Task: estimate the LDA result for Co4AgFe (Pmm2).
Answer: E_form 0.21 eV per atom

Q: What does PBEsol give for Ti3NiRh2 (P4/mmm)?
A: The V/N is 14.0 Å^3/atom.

Q: What does RPA@PBEsol give for MoMnFeAl (F-43m) (remark: doubtful: it includes the strain energy of another functional's geometry)?
A: The E_form is -0.18 eV per atom.

Q: What does r2SCAN give for PbZnTe2 (P3m1)?
A: The E_form is -0.40 eV per atom.

Q: What does PBEsol give for FeCo3Pd (P-1) (+1.5% uniaxial strain along [010], other dimensions held)?
A: The total magnetic moment per atom is 1.60 Bohr magnetons per atom.

Q: What does SCAN+rVV10 give for MoW3S7Te (P3m1)?
A: The V/N is 18.8 Å^3/atom.

Task: estimate the rSCAN result for Sn2BeCd3Se6 (P3m1).
Answer: theoretical direct band gap 0.652 eV

Task: estimate the mBEEF result for Zr4Ti2BSb2 (Amm2).
Answer: electronic density of states near the Fermi level (within about 0.2 eV) 0.373 states/eV per atom

Task: estimate the r2SCAN result for Ga2STe2 (Imm2) (-0.75% biaxial strain in the (100) plane).
Answer: effective mass of electrons 0.30 m₀

Task: estimate the HSE06 result for Ca2CrSbO6 (C2/m).
Answer: total magnetic moment per atom 0.30 Bohr magnetons per atom
Experimentally, Ca2CrSbO6 (P21/c) has a saturation moment per atom of 0.236 μB (powder, 5 K, magnetometry).

Task: estimate the PBE0 result for CsBrCl2 (cesium dichlorobromide) (P63/mmc) (+1% biaxial strain in the (0001) plane).
Answer: theoretical direct band gap 4.702 eV

Q: What does r2SCAN give for MgCdGe (F-43m) (+2.25% uniaxial strain along [111], other dimensions held)?
A: The elastic strain energy is 3.642 meV per atom and the uniaxial stress σ (positive in tension) is 2.313 GPa.

Q: What does r2SCAN give for MoNi2Ag (P4/mmm)?
A: The calculated density is 9.971 g/cm³, the mean NN distance is 2.614 Å, the unit cell dimension a is 2.687 Å, the unit-cell parameter c is 7.408 Å and the mean bond length between the Ag site and its 12 nearest neighbours is 2.709 Å.

Task: estimate the WC result for VPO5 (vanadyl phosphate) (P42/mbc) (-1% uniaxial strain along [001]).
Answer: V/N 12.4 Å^3/atom
When unstrained VPO5 (Pnma) is measured, the volume is 11.87 Å³/atom (diffraction).

Task: estimate the PBEsol result for BeCuGaSe3 (Cc) (-0.5% biaxial strain in the (001) plane).
Answer: effective mass of electrons 0.12 m₀

Q: What does r2SCAN give for Mg3In2Ge3 (Immm)?
A: The E_form is 0.00 eV per atom.

Task: estimate the r2SCAN result for ordered Sc0.2In0.4Al0.4N (R3m) (R3m order with 30% unlike pairs).
Answer: E − E(R3m order, 20% unlike pairs) -2.991 meV per atom

Q: What does LDA give for ordered Sn0.75Ge0.25O2 (Pmmm) (+1% biaxial strain in the (010) plane)?
A: The directional harmonic mean hole mass ⟨1/m_h*⟩⁻¹ is 1.675 m₀.

Q: What does PBEsol give for ordered Cd0.2Zn0.8Se0.8Te0.2 (R3m) (+1% biaxial strain in the (0001) plane)?
A: The V/N is 24.9 Å^3/atom.

Task: estimate the SOGGA11 result for Cu6ZnGa (P-6m2).
Answer: E_form -0.07 eV per atom

Q: What does PBEsol give for TaW2Ti4Mo2 (C2/m)?
A: The theoretical E_g is 0.00 eV.

Task: estimate the rVV10 result for C10H8Br2Cl2N2Pt (P-1) (remark: doubtful).
Answer: directional harmonic mean hole mass ⟨1/m_h*⟩⁻¹ 2.785 m₀

Task: estimate the SevenNet-l3i5 (machine-learned potential) result for Pt8Ag (I4/mmm).
Answer: incompressibility 199 GPa

Task: estimate the HSE06 result for Ba2Sr4N3H3 (C2/m) (+1.5% biaxial strain in the (010) plane).
Answer: unit cell dimension a 6.644 Å, b lattice parameter 11.31 Å, unit-cell parameter c 6.772 Å, calculated density 4.374 g/cm³, mean NN distance 2.640 Å and minimum distance from N to its nearest neighbors 2.550 Å

Task: estimate the PET-MAD-S 1.6 (machine-learned potential) result for Sr4Au3Sb (I4/mmm).
Answer: V/N 29.0 Å^3/atom

Q: What does PBEsol give for Nb6WSi (Pm-3) (remark: without LO-TO splitting)?
A: The top zone-centre optical mode is 267 cm^-1.

Q: What does PBEsol give for YAlSi2 (P-3m1)?
A: The unit cell dimension a is 4.112 Å, the unit-cell parameter c is 10.47 Å, the calculated density is 3.725 g/cm³ and the mean NN distance is 2.568 Å.

Task: estimate the PBEsol result for Pd4Cu5 (I4/mmm).
Answer: V/N 12.9 Å^3/atom

Q: What does HSE06 give for cubic MoC (Fm-3m)?
A: The V/N is 10.1 Å^3/atom.

Task: estimate the WC result for SrHfSe3 (Amm2) (remark: doubtful: the gap is so narrow that the bands may be inverted).
Answer: effective mass of electrons 0.38 m₀

Q: What does MACE-MPA-0 (machine-learned potential) give for ordered K0.5Li0.5NbS3 (R3) (+2% biaxial strain in the (10-10) plane)?
A: The V/N is 26.6 Å^3/atom.

Task: estimate the rigid-ion Morse (force field) result for SrZrO3 (Cmcm) (+1.8% shear strain between [100] and [001]).
Answer: elastic strain energy 1.077 meV per atom and shear stress 1.365 GPa